monoclinic Cu2GeS3, -0.8% uniaxial strain along [001] by hybrid DFT (HSE06) -> calculated smallest direct gap 1.277 eV; vs experiment: unstrained Cu2GeS3 (Cc): band gap 1.59 eV (exciton photoluminescence)